| crystal | symmetry | system | expt. | theory | remark | result |
|---|---|---|---|---|---|---|
| TaRuCo | P63/mmc | at 6 GPa | - | r2SCAN | - | lowest zone-centre optic mode frequency (negative when imaginary) 95.67 cm^-1 |
| Cd3HgZn2Se6 | Cm, no. 8 | - | - | optPBE-vdW | doubtful: the gap is so narrow that the bands may be inverted | reciprocal of the direction-averaged inverse hole effective mass 0.076 m₀ |
| ordered HgSe0.4Te0.6 | R3m, no. 160 | +0.75% uniaxial strain along [1-100] | - | PBEsol | without LO-TO splitting | ω_max(Γ) 164 cm^-1 |
| Zn2SnGe2O8 | C2/m, no. 12 | - | - | PBEsol | - | static dielectric constant 12 |
| Hg4LaCd | P4/mmm, no. 123 | - | - | PET-OMAD-S (machine-learned potential) | - | elastic stiffness constant C44 9.10 GPa; Voigt-Reuss-Hill Poisson ratio ν_VRH 0.442 |
| Hf6PtAl2 | P-62m, no. 189 | at 6 GPa | Hf6PtAl2 (P-62m) at ambient pressure: a = 7.905, c = 3.344 Å (polycrystal, X-ray powder diffraction) | r2SCAN | - | lattice constant a 7.813 Å; unit-cell edge length c 3.285 Å; mass per unit volume 12.62 g/cc; nearest-neighbor distance averaged over all atoms 2.795 Å; shortest Pt nearest-neighbour distance 2.669 Å; largest Pt–ligand distance in the first coordination shell 2.669 Å |
| Cs2K2Cu3Ag | Pmm2, no. 25 | - | - | PET-OMAD-S (machine-learned potential) | - | transverse acoustic velocity vT in polycrystalline form 1.145 km/s; Debye temperature ΘD from the average sound velocity 116.4 K |
| Sr4Zn | I4/mmm, no. 139 | - | - | AM05 | - | lowest zone-centre optic mode frequency (negative when imaginary) 49.55 cm^-1 |
| ordered Na0.75Li0.25Br | Pm-3m, no. 221 | - | - | LDA | doubtful: the cell and its end members may not have kept one structure | mixing enthalpy with respect to Fm-3m NaBr and Fm-3m LiBr 21.56 meV atom⁻¹ |
| MgCd3Se4 | P-43m | - | - | r²SCAN+D3(BJ)-ATM | - | static dielectric constant 9 |
| GaAl2N3 | Immm | -0.75% biaxial strain in the (010) plane | GaAl2N3 (alloy, P63mc): band gap = 4.87 eV (film, optical transmittance and reflectance) | GW (G₀W₀@r²SCAN) | - | theoretical Eg (direct) 4.711 eV |
| Ta2CoRu5 | I4/mmm, no. 139 | at 1.5 GPa | - | PBEsol | - | volume per atom 14 Å³/atom |
| Pd3Au | I4/mmm, no. 139 | at 8 GPa | - | HSE06 | - | lowest zone-centre optic mode frequency (negative when imaginary) 129.9 cm^-1 |
| Hf3CN2 | P-3m1 | - | - | r2SCAN | - | density of states within about 0.2 eV of the Fermi energy 0.259 states/eV per atom; orientationally averaged unscreened plasma frequency 7.511 eV; ωp (basal plane) 7.633 eV; ωp ∥ c 7.260 eV; directionally averaged resistivity–mean free path product 8.794 10⁻¹⁶ Ω m²; (ρλ)_ab 8.522 10⁻¹⁶ Ω m² |
| ordered In0.25Al0.75P0.75As0.25 | Pmm2, no. 25 | at 1.5 GPa | - | HSE06 | - | theoretical Eg (direct) 2.266 eV |
| rhombohedral BaTiO3 | R3m, no. 160 | +2.4% biaxial strain in the (0001) plane | unstrained BaTiO3 (R3m): volume = 12.85 Å³/atom (diffraction) | PET-OMAD-S (machine-learned potential) | - | volume per atom 13 Å³/atom |
| RbScGeBr2Cl4 | C2, no. 5 | - | - | vdW-DF-cx | doubtful | conduction-band effective mass 6.12 m₀ |
| TaSiP | P4/nmm, no. 129 | on the lattice of TaSiAs | - | r2SCAN | - | ρλ along the c-axis 38.80 10⁻¹⁶ Ω m² |
| ordered Mg0.25Cd0.25Hg0.5Te | I-42m, no. 121 | - | - | r2SCAN | - | ΔEf -0.5 eV atom⁻¹ |
| ZnSn2 | Fm-3m | - | - | r2SCAN | - | ΔEf 0.2 eV atom⁻¹ |
| ordered AuCd0.5Zn0.5 | P4/mmm, no. 123 | - | - | HSE06 | - | theoretical E_gap 0.0 eV |
| ordered AlAs0.5Sb0.5 | P3m1, no. 156 | -3.6% biaxial strain in the (10-10) plane, other dimensions held | - | HSE06 | - | theoretical E_gap 0.9 eV |
| NiRhAl2 | R3m | - | - | RPA@r²SCAN | - | ΔEf -0.3 eV atom⁻¹ |
| Hf2CuH2 | I4/mmm, no. 139 | - | - | r²SCAN+SOC | - | ΔEf -0.4 eV atom⁻¹ |